DFT results

| compound | space group | system | method | remark | result | measured |
|---|---|---|---|---|---|---|
| Ca1 Hf1 O6 Sn1 Sr1 | I4̄ | - | r²SCAN | doubtful: it includes the strain energy of another functional's geometry | enthalpy of mixing ΔH_mix from the I4/m end members Sr₂HfSnO₆ and Ca₂HfSnO₆ 2.003 meV per atom | - |
| Al4 W1 | I4/m | (110)-oriented surface, d_slab = 4.6 Å | PBE | - | density of electronic states g(E) within roughly 0.2 eV on either side of the Fermi level 0.791 states/eV per atom | - |
| B2 RuTi | - | (110)-oriented surface, d_slab = 10.8 Å | PBEsol | - | surface energy γ 2.84 J/m^2 | - |
| W2MoN3 | P-62m | (10-10) surface, 12.9 Å film | r²SCAN | doubtful | density of electronic states g(E) within roughly 0.2 eV on either side of the Fermi level 0.563 states/eV per atom | - |
| Ga1 In2 Sb3 | I4̄m2 | (100)-oriented surface, d_slab = 4.6 Å | PBE | - | surface energy γ 0.31 J/m^2 | - |
| O4 S1 Se3 Th4 | I4mm | - | HSE03 | - | calculated band gap 1.53 eV | - |
| Bi3 Ga2 In1 | I4̄m2 | (100)-oriented surface, d_slab = 4.6 Å | PBE | - | surface energy γ 0.24 J/m^2 | - |
| Hf3Zr2N5 | R-3m | neutral Hf-on-Zr antisite, 30-atom cell | PBEsol | - | avg. 1NN radial relaxation around the defect (+ outward, − inward) -0.030 Å; maximum change in position of a host atom 0.032 Å | - |
| As1 In2 P1 | P2₁3 | - | PBE | - | polycrystalline Poisson's ratio ν (Hill average) 0.267; Vickers hardness predicted by an empirical model 4.285 GPa | - |
| Pd1 Se1 Te1 | P3m1 | neutral missing Te atom, cell size N_atoms = 27 | LDA | - | avg. 1NN radial relaxation around the defect (+ outward, − inward) 0.007 Å; maximum change in position of a host atom 0.086 Å | - |
| hafnium dioxide (HfO₂) | P4₂/nmc | (100)-oriented surface, d_slab = 8.9 Å | revPBE | - | calculated direct gap E_g,dir 3.204 eV | bulk HfO2 (monoclinic, P21/c): smallest direct gap 5.61 eV (powder, 300 K, diffuse reflectance) |
| Mn2CoNi | P4/mmm | - | PBEsol | - | compression modulus 184 GPa | - |